The (001) face of ScHf4N4 (space group I4/m, #87) (6.7 Å film) was studied in BLYP (remark: doubtful: it includes the strain energy of another functional's geometry), where its surface energy equals 1.2 J/m².
Within HISS, Sr2MgPd4Sb3 (space group P-4m2, #115) is found to have a density of states within about 0.4 eV of the Fermi energy of 0.309 states/eV per atom.
Within LDA, the (100) face of TiCo2Al (space group Imm2, #44) (9.2 Å film) (remark: doubtful: it includes the strain energy of another functional's geometry) is found to have a surface energy of 2.8 J/m².
Within HSE06, the (11-20) surface of CoMoP2 (space group P63/mmc) (8.2 Å film) (remark: doubtful: it includes the strain energy of another functional's geometry) is found to have a surface energy of 2.7 J/m².
Within TM, the (010) face of FrLi2As (space group Pmmn, #59) (14.1 Å film) is found to have an IP of 2.7 eV.
The (010) face of ZrCoGe (space group Pnma, #62) (9.7 Å film) was studied in r2SCAN, where its mean nearest-neighbour distance equals 2.439 Å, its distance between the top and bottom atomic planes of the slab equals 8.302 Å and its minimum distance between any two atoms equals 2.312 Å.
Within PBEsol, a Pt substitutional on Ni (PtNi) in Ni2As (space group Fm-3m, #225) (1 in 16) is found to have a substitutional energy of 0.4 eV.
A Ca substitutional on Nb (CaNb) in Nb3Al2C (space group P4_132, #213) (1 in 12) was studied in PBEsol, where its calculated E_LUMO − E_HOMO equals 0.000 eV.
The (110) face of Rh2NiSn (space group Fm-3m, #225) (6.5 Å film) was studied in r2SCAN (remark: doubtful: it includes the strain energy of another functional's geometry), where its surface energy equals 1.5 J/m².
Within r2SCAN, ScAgF4 (space group P2_1/c, #14) is found to have a cell parameter a of 5.923 Å, a unit-cell parameter b of 5.211 Å, a length of lattice vector c of 5.623 Å, a theoretical density of 4.439 g/cc, a mean nearest-neighbour distance of 2.052 Å and a conventional-cell β of 99.45 °.
Within r2SCAN, the (010) face of Ti3Ru (space group Cmcm, #63) (8.8 Å film) is found to have a WF of 4.2 eV.
Y2ZnIn (space group P4/mmm, #123) was studied in PBEsol, where its single-crystal elastic constant C13 equals 55.42 GPa, its single-crystal elastic constant C33 equals 91.43 GPa, its single-crystal elastic constant C44 equals 56.29 GPa, its Voigt-Reuss-Hill Poisson ratio ν_VRH equals 0.270, its polycrystalline longitudinal sound velocity equals 4.280 km/s and its transverse acoustic velocity v_T in polycrystalline form equals 2.403 km/s.
Within HSE06, Hf3AuCu2Zn3 (space group P-62m, #189) is found to have a calculated band gap of 0.0 eV.
The (101) face of Y3Ru2Ni (space group P4/mmm, #123) (9.6 Å film) was studied in vdW-DF2 (remark: doubtful: it includes the strain energy of another functional's geometry), where its surface energy equals 1.8 J/m².
Within LDA, HfZrMoN3 (space group P-6m2) is found to have a density of states within about 0.4 eV of the Fermi energy of 0.547 states/eV per atom.
Within LDA, the (100) face of TlHF2 (space group I4/mcm, #140) (8.8 Å film) (remark: doubtful: it includes the strain energy of another functional's geometry) is found to have a surface energy of 0.2 J/m².
A neutral Cu-on-Pd antisite defect (CuPd) (8-fold site) in Pd3AgCu2 (space group P4/mmm, #123) (24-atom cell) was studied in AM05, where its density of states within about 0.4 eV of the Fermi energy equals 0.822 states/eV per atom.
A neutral Y-on-Al antisite defect (YAl) (14-fold site) in LaY4Al5 (space group P4/mmm, #123) (40-atom cell) was studied in r2SCAN+SOC, where its density of states within about 0.4 eV of the Fermi energy equals 0.555 states/eV per atom.
Within r2SCAN, MnAgAl2 (space group P4/mmm, #123) is found to have a cell parameter a of 2.826 Å and a length of lattice vector c of 7.490 Å.
A two-dimensional crystal of ordered InSe0.75S0.25 was studied in HSE03, where its calculated max. energy gap near E_F equals 2.198 eV and its calculated E_LUMO − E_HOMO equals 2.198 eV.
Within HSE06, NpSb2 (space group Cmce, #64) is found to have a calculated band gap of 0.0 eV.
La5AgPb3 (space group P6_3/mcm, #193) was studied in PBEsol, where its single-crystal elastic constant C33 equals 62.83 GPa, its single-crystal elastic constant C44 equals 22.28 GPa, its Voigt-Reuss-Hill Poisson ratio ν_VRH equals 0.301, its polycrystalline longitudinal sound velocity equals 3.106 km/s, its transverse acoustic velocity v_T in polycrystalline form equals 1.656 km/s and its Debye temperature from elastic constants equals 175.3 K. When La5AgPb3 (P63/mcm) is measured, the Debye temperature is 158.3 K (single crystal, calorimetric, T^3 term of the specific heat).
BeHg4Se3TeS (space group C2) was studied in PBEsol, where its atomic volume equals 26 Å³ per atom.
Mg14AlSn (space group Amm2, #38) was studied in HSE06 (remark: doubtful), where its density of states within about 0.4 eV of the Fermi energy equals 0.366 states/eV per atom.